First-principles data

Calculations on GaInTeSe (R3m, rhombohedral) with HSE06+D3 yield a magnetic moment of 0.0 μB per atom. Calculations on Fe3Al7N10 (R3m) with DFT (r2SCAN) (remark: the magnetic order is undecided) yield a magnetic moment of 0.0 μB per atom. Calculations on CuCsPTe2Se (P21/c, monoclinic) with DFT (r2SCAN) yield a shear modulus of 7 GPa and a Young's modulus of 18 GPa. Calculations on MoBa2O4 (Immm, orthorhombic) with r2SCAN+U yield a volume of 16 Å³ per atom. Calculations on Co3GeSi5 (P3m1, trigonal) with r2SCAN, from the optical spectrum yield a plasma energy of the free electrons of 6.12 eV. With r2SCAN+rVV10, we obtain for K2CdGeO4 (Pca21) a volume of 16 Å³ per atom. Calculations on TiZr3Te4 (P-6m2, hexagonal) with DFT (r2SCAN) yield a formation energy of -0.9 eV per atom. With r2SCAN+rVV10, from the Fermi surface, we obtain for YTe3 (yttrium tritelluride) (I41/amd, tetragonal) a mean plasma frequency of 6.00 eV. With hybrid DFT (HSE06), we obtain for MgCu2Rb3F9 (Cmcm, orthorhombic) a calculated band gap of 4.4 eV. With DFT (r2SCAN), we obtain for Hf4TeS (P63/mmc, hexagonal) a magnetic moment of 0.0 μB per atom. With DFT (r2SCAN), we obtain for AcNaCs2F6 (Fm-3m, cubic) a volume of 21 Å³ per atom. In experiments on BN (P63mc), the formation enthalpy is -263.2 kJ/mol, or -1.364 eV/atom (powder, 298.15 K, fluorine bomb calorimetry). Calculations on w-boron nitride with DFT (r2SCAN) yield a formation energy of -1.3 eV per atom. With r2SCAN+D4, we obtain for BiAsO2S (P21/c, monoclinic) a formation energy of -1.0 eV per atom. With DFT (r2SCAN), we obtain for Ca3SrSi8 (P-3m1, trigonal) a bulk modulus of 64 GPa. With DFT (r2SCAN), we obtain for Al16SiSb15 (I-43m) a formation energy of -0.2 eV per atom. Calculations on the (100) facet of TeO2 (tellurium dioxide) (P212121, orthorhombic) with r2SCAN+D4 yield a surface energy of 0.5 J/m². With hybrid DFT (HSE06), we obtain for Be2Zn7As6 (P21) (temperature: 300) a lattice thermal conductivity in its best direction at 300 K by the Boltzmann equation in HSE06 of 2.14 W/(m K), a mean lattice thermal conductivity with one isotope of each element at 300 K by the Boltzmann equation in HSE06 of 2.13 W/(m K), a share of the heat-carrying phonons' scattering that is by four-phonon collisions at 300 K by the Boltzmann equation in HSE06 of 6.2 %, a free path beyond which half of the heat is carried at 300 K by the Boltzmann equation in HSE06 of 61.7 nm, a lattice thermal conductivity along a at 300 K by the Boltzmann equation in HSE06 of 2.12 W/(m K) and a lattice thermal conductivity along b at 300 K by the Boltzmann equation in HSE06 of 2.13 W/(m K). With DFT-PBEsol, we obtain for InAc2Ge2 (P4/mbm, tetragonal) a density of 8.43 g/cm³, an energy above competing phases of -28 meV/atom and a states at Fermi level of 0.53 per eV per atom. Calculations on As2Te2Se (P21, monoclinic) with r2SCAN+rVV10 yield an exfoliation energy of 20.7 meV/Å². Calculations on a (10-11)-oriented AlIn3F6 surface (R-3, rhombohedral) with DFT (r2SCAN) yield a surface energy of 0.1 J/m². With r2SCAN's bands fitted to HSE06's (with spin-orbit coupling), we obtain for LuAgMgTe3 (R3m) (temperature: 600, bands: hse06, carriers: electrons, doping: 19) a band gap of the bands used, in HSE06 with spin-orbit coupling of 1.72 eV. Calculations on Pb2BaO (P4/nmm, tetragonal) with r2SCAN+rVV10 yield a magnetic moment of 0.0 μB per atom. Calculations on In2PbO4 (Pnma, orthorhombic) (carriers: holes) with HSE06 with spin-orbit coupling where it matters, averaged at 300 K, over all directions yield a mean hole mass in HSE06 of 1.32 mₑ. With r2SCAN+rVV10, we obtain for ScLi3At6 (C2/m, monoclinic) a density of 6.40 g/cm³ and an energy above competing phases of 27 meV/atom. Calculations on GaScAs2 (Pmc21, orthorhombic) with DFT (r2SCAN) yield a largest coupling of a longitudinal thickness vibration of 17.7 %, a largest longitudinal piezoelectric stress coefficient of 1.16 C/m², a largest transverse coefficient e31,f of a clamped film of 2.09 C/m², a largest longitudinal piezoelectric voltage coefficient of 458.7 mV m/N, a largest harvesting figure e31,f²/ε of 22.4 GPa and a largest coupling of a shear thickness vibration of 46.3 %. Experiment gives SnSb2Te4 (R-3m) a work function of 5 eV ((0001) face, 90 K, two-photon photoemission). With r2SCAN+rVV10, we obtain for the (11-20) surface of SnSb2Te4 (R3m) a work function of 4.7 eV. With r2SCAN+U, we obtain for Sr2TiVO6 (I4/mmm) a magnetic moment of 0.0 μB per atom. With a photodiode's simulation (drift-diffusion, with HSE06's gap and AMSET on r2SCAN's bands), we obtain for perovskite calcium stannate (wavelength: 193, thickness: 2000, diameter: 80, bias: 5, gap: HSE06, bands: semilocal) a photodiode bandwidth of 4.65 GHz, a quantum efficiency at 193 nm of 100 %, a bandwidth-efficiency product of 4.65 GHz and a saturation current density of 529.4 A/cm². With r2SCAN+rVV10, we obtain for Ge3SiO8 (Cmmm, orthorhombic) a bulk modulus of 274 GPa. With r2SCAN+rVV10, we obtain for RhTa9Sb2 (P-3c1, trigonal) a volume of 18 Å³ per atom. Calculations on SnPtO4 (Pnma, orthorhombic) with DFT (r2SCAN) yield a volume of 13 Å³ per atom. Calculations on V3In2Ag3O12 (Ia-3d, cubic) (temperature: 300) with r2SCAN+U yield a lattice thermal conductivity along c at 300 K by the Boltzmann equation in r2SCAN+U of 1.10 W/(m K).